DFT results

TiMoGe4 (Cmmm) was studied in LDA, where its average volume per atom equals 15.0 Å^3/atom.
Within HSE, CdAl4P4Se (R3m) is found to have an average volume per atom of 21.8 Å^3/atom.
SnSi5 (C2/m) was studied in MACE-MPA-0 (machine-learned potential), where its average volume per atom equals 22.6 Å^3/atom.
Within GGA-PBEsol, ordered BeS0.8Te0.2 (I-4m2) is found to have an average volume per atom of 15.6 Å^3/atom.
Within PET-OMAD-S+D3(BJ) (machine-learned potential), Sn2SiS2Se4 (P3m1) is found to have an average volume per atom of 21.3 Å^3/atom.
Ba2CN2Cl2 (C2/m) was studied in WC, where its average volume per atom equals 24.2 Å^3/atom.
Within r²SCAN+D3(BJ), BaTe (Pm-3m) is found to have an average volume per atom of 37.6 Å^3/atom. Experimentally, BaTe (Fm-3m) has a volume of 42.62 Å³/atom (diffraction).
Within PET-OMAD-S (machine-learned potential), OsSbS (P21/c) is found to have an average volume per atom of 18.3 Å^3/atom.